Cl₆Rb₂W (space group I4/mmm) by r2SCAN+U+rVV10 -> volume 27.2 Å³/atom [observed: Cl6Rb2W (Fm-3m): volume 27.42 Å³/atom (293 K, diffraction)]